DFT results

GeTiO4 (space group P321, no. 150) / r2SCAN / atomic volume: 19.4 Å^3/atom
Co3Ni4Cu3 (space group P3m1, no. 156), -1% equibiaxial strain in (0001) / PET-OMat-S (machine-learned potential) / atomic volume: 10.9 Å^3/atom
B2 MgAg, +1.5% equibiaxial strain in (001) / PW91 / atomic volume: 18.7 Å^3/atom [lab value: unstrained MgAg (Pm-3m): volume 18.16 Å³/atom (diffraction)]
NaGe2 (space group P-3m1, no. 164) / PBEsol / atomic volume: 23.2 Å^3/atom
MgLaScO4 (space group I4mm) / r2SCAN / atomic volume: 12.3 Å^3/atom
MoNi (space group P4/mmm, no. 123), +0.8% equibiaxial strain in (001) / PBEsol / atomic volume: 12.8 Å^3/atom
chalcopyrite MgGeAs2 / PBE+D3(BJ) / atomic volume: 24.8 Å^3/atom
PbSnNb2O6 (space group P4/mmm, no. 123) / vdW-DF-C09 / atomic volume: 13.2 Å^3/atom
alpha-quartz SiO2, -1.2% equibiaxial strain in (10-10) / rigid-ion Morse (force field) / atomic volume: 12.4 Å^3/atom [lab value: unstrained SiO2 (P3221): volume 12.56 Å³/atom (diffraction)]
In2SeS (space group P-3m1, no. 164), -3% equibiaxial strain in (0001) / PET-OMAD-S+D3(BJ) (machine-learned potential) / atomic volume: 25.0 Å^3/atom
MoSeTe (space group P-3m1, no. 164) / LDA / atomic volume: 21.8 Å^3/atom
Fe4SnSi3 (space group R3, no. 146), uniaxial [0001] strain of +1% / SevenNet-0 (machine-learned potential) / atomic volume: 12.6 Å^3/atom
Cd3SbAs (space group Cmme, no. 67) / PBEsol / atomic volume: 27.4 Å^3/atom
WMo3S5Se3 (space group Pm, no. 6) / GFN1-xTB (tight binding) (remark: doubtful: it relaxed to a cell whose proportions differ from the given one's by over 8%) / atomic volume: 18.3 Å^3/atom
InSc2AlN4 (space group I-4m2, no. 119) / MACE-MPA-0 (machine-learned potential) / atomic volume: 11.2 Å^3/atom
Ge4SSe3 (space group Pm) / LDA / atomic volume: 21.1 Å^3/atom